We ran PET-OMat-S (machine-learned potential) on In4NP2As (I-42m) and found that its volume is 24.1 Å3/atom.
We ran r2SCAN on ZrPtSi (Pnma) and found that its volume is 16.4 Å3/atom. As measured, it has a volume of 16.17 Å³/atom (295 K, diffraction).
When C6H5BrN2 (P-1) is calculated with HSE06+D3, the volume is 12.5 Å3/atom.
When thoreaulite (Ta2SnO6) ([010] axis strained uniaxially by -1%) is calculated with r2SCAN, the volume is 12.9 Å3/atom. Experiment gives unstrained Ta2SnO6 (Cc) a volume of 12.85 Å³/atom (diffraction).